WMo3 [Pm-3n, No. 223] by PET-OMat-S (machine-learned potential) → highest zone-centre vibration of the computed cell 256.1 cm⁻¹
Hg2CdSeTe2 [Cm] by r2SCAN+rVV10 → energy of formation -0.30 eV/atom
In4CuAg [P4/mmm, No. 123] by rMGGAC → calculated band gap 0.00 eV
rutile NbO2 [P4_2/mnm, No. 136], at 2.5 GPa by OFR2 → volume 11.6 Å³/atom; vs measured: NbO2 (I41/a) at ambient pressure: volume 11.72 Å³/atom (diffraction)
Zn4CaTe5 [I-4m2, No. 119] by DFT (PBEsol) → lowest optical phonon at the zone centre (negative if imaginary) 16.07 cm⁻¹
PdPtRuTa [Pmmm, No. 47] by RPA@r2SCAN → energy of formation -0.50 eV/atom
Zn3NiSc2 [R-3m, No. 166] by DFT (PBEsol) → energy of formation -0.40 eV/atom
Ti4C3 [Cmmm, No. 65] by r2SCAN+SOC → energy of formation -0.96 eV/atom